Calculated properties

Crystal, Symmetry, System, Functional, Atomic volume [Å³ per atom], expt.
SnGe, F-43m, +1.6% biaxial strain in the (001) plane, DFT (PBE), 30.4, -
L12 ScIn3, -, -, DFT (PBEsol), 22.1, volume = 22.18 Å³/atom (diffraction)
trigonal silicon carbide, P3m1, -, DFT (PBEsol), 10.4, SiC (R3m): volume = 10.33 Å³/atom (diffraction)
rock-salt zirconium mononitride, Fm-3m, at 16 GPa, MACE-MPA-0 (machine-learned potential), 11.6, ZrN (Fm-3m) at ambient pressure: volume = 11.99 Å³/atom (diffraction)
rhombohedral AlBN2, R3m, -, DFT (PBE), 8.3, -
cubic NiCu2In, F-43m, -, DFT (PBE), 13.9, -
alpha-molybdenum diboride, P6/mmm, -, DFT (PBE), 8.8, volume = 8.27 Å³/atom (diffraction)
wurtzite zinc telluride, -, -, PET-MAD-S 1.6 (machine-learned potential), 28.5, volume = 27.59 Å³/atom (diffraction)
cubic indium(III) phosphide, F-43m, -2% uniaxial strain along [111], GFN1-xTB (tight binding), 26.4, unstrained InP (F-43m): volume = 25.03 Å³/atom (diffraction)
trigonal CaZn2Sb2, P-3m1, -, r2SCAN+D4, 25.1, volume = 25.50 Å³/atom (diffraction)
trigonal NbTa2, P-3m1, -, PET-OMAD-S (machine-learned potential), 17.6, -
TiNbCu2, P-6m2, -, SevenNet-0 (machine-learned potential), 15.1, -
tetragonal SnSi5, I-4m2, -, DFT (PBE), 22.7, -
rhombohedral K4ZnAs2, R-3m, -1% biaxial strain in the (0001) plane, DFT (PBEsol), 35.1, "unstrained K4ZnAs2 (R-3m): volume = 36.67 Å³/atom (293 K, diffraction)"
fcc platinum, -, -, DFT (PBEsol), 15.0, volume = 15.08 Å³/atom (diffraction)
Pt2Ga3, P-3m1, +0.75% biaxial strain in the (0001) plane, DFT (PBEsol), 16.4, unstrained Pt2Ga3 (P-3m1): volume = 15.95 Å³/atom (diffraction)
rhombohedral diyttrium carbide, R-3m, +3% biaxial strain in the (0001) plane, DFT (r2SCAN), 24.3, unstrained Y2C (R-3m): volume = 22.71 Å³/atom (diffraction)
zinc-blende cadmium telluride, F-43m, at 1.5 GPa, MACE-MPA-0 (machine-learned potential), 35.3, CdTe (F-43m) at ambient pressure: volume = 34.01 Å³/atom (diffraction)
wurtzite aluminum nitride, P63mc, -1% biaxial strain in the (0001) plane, PET-OMat-S+D3(BJ) (machine-learned potential), 10.2, unstrained AlN (P63mc): volume = 10.43 Å³/atom (diffraction)
c-boron phosphide, -, -, PBE+D4, 11.4, volume = 11.77 Å³/atom (diffraction)
cubic cadmium sulphide, F-43m, -3.6% biaxial strain in the (001) plane, DFT (PBEsol), 24.2, unstrained CdS (F-43m): volume = 24.81 Å³/atom (diffraction)
trigonal Al2BAs3, P3m1, -, DFT (PBEsol), 19.8, -
Os, P63/mmc, -0.8% biaxial strain in the (0001) plane, DFT (PBEsol), 13.7, unstrained Os (P63/mmc): volume = 13.98 Å³/atom (diffraction)
rhombohedral ordered Mg0.5Hg0.5Se, R3m, -, DFT (PBE), 28.8, -
trigonal Nb2ZrC3, P-3m1, -, PET-MAD-S 1.6 (machine-learned potential), 11.8, -
HfZrTi2N2, Amm2, -, PET-OMAD-S (machine-learned potential), 13.7, -
Zr2TaSbN4, P-6m2, -, PW91, 13.2, -
cubic WNb, Pm-3m, -, DFT (PBE), 17.0, -
cubic AlB3P4, P-43m, -, PET-OMAD-S (machine-learned potential), 13.7, -
cubic rubidium selenide, -, +1.2% biaxial strain in the (001) plane, PET-MAD-S 1.6 (machine-learned potential), 43.9, unstrained Rb2Se (Fm-3m): volume = 42.97 Å³/atom (diffraction)
antifluorite dirhodium phosphide, -, -, DFT (r2SCAN), 14.1, volume = 13.90 Å³/atom (diffraction)
tetragonal ordered ZnSe0.5Te0.5, P-4m2, +3% uniaxial strain along [001], PET-MAD-S 1.6 (machine-learned potential), 25.8, -